We ran PBEsol on ordered In$_{0.5}$Al$_{0.5}$N [R3m] (+1% biaxial strain in the (0001) plane) and found that its shear modulus (Hill average) is 74.43 GPa, its Young's modulus (Hill average) is 192.1 GPa, its elastic constant C11 is 265.7 GPa, its elastic constant C12 is 93.97 GPa and its elastic constant C13 is 83.53 GPa.

We ran PET-OMat-S+D3(BJ) (machine-learned potential) on AlAsGa$_2$P$_2$ [Cm] and found that its shear modulus (Hill average) is 45.57 GPa, its Young's modulus (Hill average) is 114.5 GPa, its Poisson's ratio (Hill average) is 0.256, its Vickers hardness (empirical estimate) is 6.881 GPa, its longitudinal speed of sound in a polycrystal is 5.903 km/s and its transverse speed of sound in a polycrystal is 3.379 km/s.

When CaCu5-type Cu$_5$La [P6/mmm] is calculated with PET-OMAD-S (machine-learned potential), the shear modulus (Hill average) is 31.25 GPa, the Young's modulus (Hill average) is 84.82 GPa, the elastic constant C11 is 138.0 GPa, the elastic constant C12 is 76.59 GPa, the elastic constant C13 is 76.11 GPa and the elastic constant C33 is 157.7 GPa.

When InAl3P4 [R3m] is calculated with PET-OMAD-S (machine-learned potential), the shear modulus (Hill average) is 37.65 GPa, the Young's modulus (Hill average) is 97.23 GPa, the elastic constant C11 is 135.0 GPa, the elastic constant C12 is 52.82 GPa, the elastic constant C13 is 43.76 GPa and the elastic constant C33 is 148.2 GPa.

Experiment gives AsB (F-43m) a shear modulus of 128 GPa (zincblende, single crystal, averaged), a Young's modulus of 388 GPa (cubic, single crystal), a C11 of 291 GPa (single crystal, 295 K, picosecond interferometry), a C12 of 79.5 GPa (cubic, single crystal, 298 K) and a C44 of 149 GPa (zinc blende, single crystal, 300 K, picosecond ultrasonics with literature bulk modulus). When cubic AsB [F$\bar{4}$3m] is calculated with PBEsol, the shear modulus (Hill average) is 127.8 GPa, the Young's modulus (Hill average) is 294.3 GPa, the elastic constant C11 is 276.6 GPa, the elastic constant C12 is 72.90 GPa and the elastic constant C44 is 148.7 GPa.

As measured, Al (Fm-3m) at ambient pressure has a shear modulus of 25 GPa, a Young's modulus of 71 GPa (in tension) and a Poisson's ratio of 0.34 (pure, soft). As measured, Al (cubic, Fm-3m) at ambient pressure has a C11 of 107 GPa (single crystal, 298 K) and a C12 of 61.3 GPa (single crystal, 298 K). As measured, Al (face-centred cubic, Fm-3m) at ambient pressure has a C44 of 29 GPa (literature experiment). When Al [Fm$\bar{3}$m] (at 3 GPa) is calculated with PET-OMAD-S (machine-learned potential), the shear modulus (Hill average) is 42.23 GPa, the Young's modulus (Hill average) is 109.7 GPa, the elastic constant C11 is 137.7 GPa, the elastic constant C12 is 67.71 GPa, the elastic constant C44 is 47.87 GPa and the Poisson's ratio (Hill average) is 0.299.

We ran PBEsol on half-Heusler FeNbSb (at 12 GPa) and found that its shear modulus (Hill average) is 101.7 GPa, its Young's modulus (Hill average) is 266.7 GPa, its elastic constant C11 is 420.5 GPa, its elastic constant C12 is 143.9 GPa and its elastic constant C44 is 82.58 GPa.

We ran PBEsol on O$_3$PdSr$_2$ [Immm] and found that its shear modulus (Hill average) is 62.81 GPa, its Young's modulus (Hill average) is 158.4 GPa, its Poisson's ratio (Hill average) is 0.261, its longitudinal speed of sound in a polycrystal is 5.615 km/s and its transverse speed of sound in a polycrystal is 3.193 km/s.

We ran LDA on Na$_2$O [Fm$\bar{3}$m] and found that its shear modulus (Hill average) is 36.18 GPa, its Young's modulus (Hill average) is 89.74 GPa, its elastic constant C11 is 120.4 GPa, its elastic constant C12 is 26.10 GPa and its elastic constant C44 is 30.28 GPa.

We ran PBEsol on AlCu$_2$GaSe$_4$ [I$\bar{4}$] and found that its shear modulus (Hill average) is 30.11 GPa, its Young's modulus (Hill average) is 79.26 GPa, its highest zone-centre vibration of the computed cell is 342.7 cm⁻¹, its energy of mixing from CuGaSe2 and CuAlSe2 in the I-42d structure is 1.227 meV/atom, its Poisson's ratio (Hill average) is 0.316 and its longitudinal speed of sound in a polycrystal is 4.631 km/s.

When InP (F-43m) is measured, the shear modulus is 36.5 GPa (zincblende, isotropic polycrystal average), the Young's modulus is 89 GPa, the C11 is 102.2 GPa (single crystal, 298 K), the C12 is 56.1 GPa (zincblende, 300 K), the C44 is 46 GPa (cubic ZnS structure) and the Poisson's ratio is 0.292 (isotropic average of measured elastic constants). When zinc-blende InP is calculated with PBEsol, the shear modulus (Hill average) is 31.92 GPa, the Young's modulus (Hill average) is 82.46 GPa, the elastic constant C11 is 93.02 GPa, the elastic constant C12 is 52.41 GPa, the elastic constant C44 is 43.23 GPa and the Poisson's ratio (Hill average) is 0.292.

We ran PET-MAD-S 1.6 (machine-learned potential) on SrCdSi [P-6m2] and found that its shear modulus (Hill average) is 31.10 GPa, its Young's modulus (Hill average) is 75.91 GPa, its elastic constant C11 is 118.5 GPa, its elastic constant C12 is 33.91 GPa, its elastic constant C13 is 19.94 GPa and its elastic constant C33 is 55.33 GPa.

When YScIn2N4 [I-4m2] is calculated with PBEsol, the shear modulus (Hill average) is 101.8 GPa, the Young's modulus (Hill average) is 256.7 GPa, the elastic constant C11 is 284.9 GPa, the elastic constant C12 is 104.0 GPa and the elastic constant C13 is 132.3 GPa.

When KLi$_2$Sb [Fm$\bar{3}$m] is calculated with PET-OMAD-S (machine-learned potential), the shear modulus (Hill average) is 14.89 GPa, the Young's modulus (Hill average) is 37.45 GPa, the elastic constant C11 is 55.13 GPa, the elastic constant C12 is 11.08 GPa, the elastic constant C44 is 11.40 GPa and the Poisson's ratio (Hill average) is 0.258.

We ran LDA on BaH$_2$ [Fm$\bar{3}$m] and found that its shear modulus (Hill average) is 17.73 GPa, its Young's modulus (Hill average) is 45.15 GPa, its elastic constant C11 is 52.98 GPa, its elastic constant C12 is 23.30 GPa and its elastic constant C44 is 19.97 GPa.

We ran PET-OMAD-S (machine-learned potential) on L12 Ag$_3$Au [Pm$\bar{3}$m] and found that its shear modulus (Hill average) is 41.59 GPa, its Young's modulus (Hill average) is 112.1 GPa, its elastic constant C11 is 161.5 GPa, its elastic constant C12 is 103.4 GPa, its elastic constant C44 is 52.93 GPa and its Poisson's ratio (Hill average) is 0.348.